Calculated properties

- Ne in Fm-3m, at 4.5 GPa: optB86b-vdW electron effective mass m* 0.72 m_e [expt.: Ne (solid, Fm-3m) at ambient pressure: electron mass = 0.5 m_e (from Wannier series of methyl iodide impurity, impurity absorption spectra)]
- BaZrSn2O6 in P4mm: OFR2 electron effective mass m* 0.64 m_e
- CIN in R3m: r2SCAN+D3(BJ)+SOC (remark: doubtful) electron effective mass m* 0.93 m_e
- C6H2B2Cl2Se4 in P-1, -3% biaxial strain in the (001) plane: rVV10 electron effective mass m* 1.03 m_e
- C3Cl3N3 in C2/c, at p = 2 GPa: rVV10 electron effective mass m* 2.09 m_e
- Sr3MgFe2O9 in P-3m1, under biaxial strain of -3% in the (0001) plane: DFT (PBEsol) (remark: doubtful) electron effective mass m* 2.08 m_e
- 3R-MoSe2, -2% [0001] uniaxial strain: HLE17 (remark: doubtful) electron effective mass m* 0.74 m_e [expt.: MoSe2 (1H monolayer, P63/mmc): electron mass = 0.8 m_e (monolayer, temperature dependence of Shubnikov-de Haas oscillation amplitude)]
- Xe in Im-3m, +1.2% [001]/[110] shear strain: DFT (LDA) electron effective mass m* 0.33 m_e